According to PW91, wurtzite zinc(II) oxide (10$\bar{1}$0) (t$_{film}$ = 8.4 Å) has an ionization energy of 5.96 eV. Experimentally, the (10-10) surface of ZnO (P63mc) has an ionisation energy of 7.82 eV ((10-10) face).
At the PBE level, a neutral Si vacancy in SnSiC2 in P-4m2 (32-atom cell) shows a mean outward displacement of first-shell atoms from the defect site of 0.361 Å and a maximum host-atom displacement of 0.363 Å.
At the PBEsol level, Ti$_{2}$HfCN$_{2}$ (110) in I4/mmm (t$_{film}$ = 4.4 Å) shows a specific surface energy of 1.65 J m-2.
At the PBE level, C15 HfFe$_{2}$ shows a cell parameter a of 7.007 Å. When HfFe2 (Fd-3m) is measured, a = 7.02 Å.
According to LDA, ordered Cd$_{0.5}$Zn$_{0.5}$Cl$_{2}$ in C2/m (remark: doubtful) has a harmonic average of the effective mass of holes over crystal directions of 1.319 m_e.
At the MACE-MPA-0 (machine-learned potential) level, CoNiSi$_{4}$ (110) in I4$_{1}$/amd (t$_{film}$ = 7.6 Å) shows a specific surface energy of 1.40 J m-2.
At the PBEsol level, ScIn$_{2}$AlN$_{4}$ in Pmmm shows a formation energy per atom of -0.84 eV atom⁻¹.
According to PBE+D3, SrAl$_{4}$ (100) in I4/mmm (t$_{film}$ = 4.4 Å) (remark: doubtful: it includes the strain energy of another functional's geometry) has a specific surface energy of 1.01 J m-2.
According to HSE06, cubic potassium tetrahydroborate (110) in F$\bar{4}$3m (t$_{film}$ = 9.4 Å) has an EA of 0.98 eV.
At the PBEsol level, ordered Ge$_{1.5}$Si$_{1.5}$N$_{4}$ in Imm2 shows a formation energy per atom of -0.63 eV atom⁻¹.
According to HSE06@PBE, the (0001) surface of SiGe in R-3m (6.4 Å film, hydrogen-capped) has an ionization energy of 5.10 eV.
At the EAM (force field) level, MoFePt$_{2}$ in P4/mmm (remark: without LO-TO splitting) shows a highest optical phonon frequency at Γ of 214 cm^-1.
According to vdW-DF-C09, the (110) surface of Mn2PdNi in P4/mmm (4.1 Å film) has a work function φ of 4.35 eV.
According to PBE+D3(BJ), a sheet of 2H-TaS2 in P63/mmc (2 layers) has an average distance from each atom to its closest neighbor of 2.469 Å, a thickness between the outermost atoms of 9.171 Å and an average spacing between neighboring layers of 6.033 Å.
At the BLYP level, the (010) face of demicheleite-(I) (bismuth sulfide iodide) (t$_{film}$ = 4.2 Å) (remark: doubtful: it includes the strain energy of another functional's geometry) shows a specific surface energy of 0.06 J m-2.
According to MACE-MPA-0 (machine-learned potential), the point defect $\mathrm{Al_{Ga}}^{0}$ in ordered Ga$_{0.5}$Al$_{1.5}$O$_{3}$ in R3 (40-atom supercell, referenced to the pure elements) has a formation energy of -2.88 eV.